{"formula": "Fe3Si", "sg": "Fm-3m", "case": "-2.4% uniaxial strain along [001]", "experiment": "unstrained Fe3Si (Fm-3m): ordered moment 2.2 μB (for Fe)", "xc": "LDA", "density of states within about 0.2 eV of the Fermi level [states/eV per atom]": 1.049, "mean Fermi velocity [10⁵ m/s]": 1.681, "spin polarisation near the Fermi level [%]": 46.27, "largest spin moment on one atom [μB]": 2.261, "energy relative to the unstrained cell [meV/atom]": 3.555, "uniaxial stress, positive in tension [GPa]": -4.946}
{"formula": "Ca2 Cs1 K1 Sb2", "sg": "P4mm, No. 99", "xc": "PBEsol", "hole mass (harmonic mean over directions) [m_e]": 0.847, "shear modulus (Hill average) [GPa]": 8.52, "Young's modulus (Hill average) [GPa]": 22.23, "elastic constant C11 [GPa]": 38.48, "elastic constant C12 [GPa]": 5.45}
{"formula": "Al1 Co2 Ge2", "sg": "P3̄m1, No. 164", "case": "under biaxial strain of +2% in the (0001) plane", "xc": "r2SCAN", "calculated band gap [eV]": 0.00}
{"formula": "ordered Sc₀.₈Ga₀.₂N", "sg": "C2/m, No. 12", "xc": "SOGGA", "calculated smallest direct gap [eV]": 1.163}
{"formula": "AgAlO2", "sg": "P63/mmc", "case": "+3% uniaxial strain along [0001], other dimensions held", "xc": "PBEsol", "static permittivity": 11.0}
{"formula": "Hg1 Mg2 Te5 Zn2", "sg": "I4̄m2, No. 119", "case": "at a pressure of 1.5 GPa", "xc": "LDA", "volume [Å³ per atom]": 29.4}
{"formula": "Br3 I1 O4 Sc4", "sg": "Cm, No. 8", "xc": "r2SCAN+D3(BJ)", "highest zone-centre vibration of the computed cell [cm⁻¹]": 602.8}
{"formula": "Tl3TeBr", "sg": "C2/m", "xc": "WC", "volume [Å³ per atom]": 35.1}
{"formula": "HfMgB4", "sg": "P6/mmm", "case": "2 + 2 superlattice", "xc": "HSE06", "remark": "doubtful: it includes the strain energy of another functional's geometry", "energy of formation [eV per atom]": -0.59}
{"formula": "Ba3SrTa2O9", "sg": "P-3m1", "case": "+2% biaxial strain in the (0001) plane", "xc": "PBEsol", "lowest optical phonon at the zone centre (negative if imaginary) [cm⁻¹]": -108.3, "mean electronic relative permittivity": 4.501, "long-wavelength refractive index (mean over directions)": 2.122, "birefringence (extraordinary less ordinary index)": -0.066}
{"formula": "open-framework Si (Si24)", "sg": "Cmcm", "case": "+3.38% shear strain between [010] and [001]", "xc": "SevenNet-0 (machine-learned potential)", "lowest optical phonon at the zone centre (negative if imaginary) [cm⁻¹]": 50.72}
{"formula": "At2 Cs2 K1 Na1 O1", "sg": "Immm, No. 71", "xc": "r2SCAN", "mean electronic relative permittivity": 3.213, "long-wavelength refractive index (mean over directions)": 1.792}